We ran r²SCAN on AlVN2 (R-3m) and found that its magnetic moment is 0.00 μB/atom.

We ran vdW-DF-cx on NaPb2NbO5 (P4mm) and found that its magnetic moment is 0.00 μB/atom.

When Zr4OCl4 (R-3m) is calculated with r2SCAN+D4, the magnetic moment is 0.00 μB/atom.

When KFeZr2Se5 (P21/m) is calculated with r²SCAN, the magnetic moment is 0.00 μB/atom.

We ran PBEsol on γ′-TaCo3 and found that its magnetic moment is 0.00 μB/atom.

As measured, Sr3Cr2O8 (C2/c) has a saturation moment per atom of 0.1515 μB (monoclinic, orbitally ordered, single crystal, in a saturating field, 1.5 K, pulsed high-field magnetisation). We ran r2SCAN+U on Sr3Cr2O8 (C2/c) and found that its magnetic moment is 0.00 μB/atom.

We ran r²SCAN on Ca3CoMn6O16 (Cm) and found that its magnetic moment is 0.00 μB/atom.

We ran r2SCAN+U on MnGeO4 (Pmn21) and found that its magnetic moment is 0.00 μB/atom.